We ran PET-OMat-S+D3(BJ) (machine-learned potential) on WAlO4 in C2/m, no. 12 (remark: doubtful; without LO-TO splitting) and found that its ω_max(Γ) is 840 cm-1. When Mg2BeBN3 in P63/mmc, no. 194 is calculated with HSE, the calculated smallest direct gap is 4.268 eV. When Pb3O4 in Pbam, no. 55 (+4.5% uniaxial deformation along [010], cell otherwise fixed) is calculated with GGA-PBEsol (remark: without LO-TO splitting), the ω_max(Γ) is 478 cm-1. When unstrained Pb3O4 (minium, P42/mbc) is measured, the highest zone-centre phonon is 548 cm⁻¹ (powder, 295 K, micro-Raman). We ran DFT-LDA on NbNiAs in P-62m, no. 189 (using the MoNiAs cell parameters) and found that its N(E) within ~0.2 eV of EF is 0.570 states/eV per atom.